DFT results

crystal, symmetry, case, theory, remark, result, experiment
C₆H₉InF₃NO, "P2₁/c, No. 14", -, vdW-DF-C09, -, volume 9.7 Å³ per atom, -
MnAu5, Pmmn, "+2.4% biaxial strain in the (100) plane, other dimensions held", r²SCAN, -, net magnetic moment 0.75 μB per atom, -
Ni₃Fe, "Pmmm, No. 47", -, r²SCAN, -, volume 10.9 Å³ per atom, Ni3Fe (Pm-3m): volume = 11.14 Å³/atom (diffraction)
C₆H₁₈Cr₂N₁₂, "R3̄, No. 148", external pressure of 4 GPa, optB86b-vdW, doubtful, mean electron effective mass 3.72 electron masses, -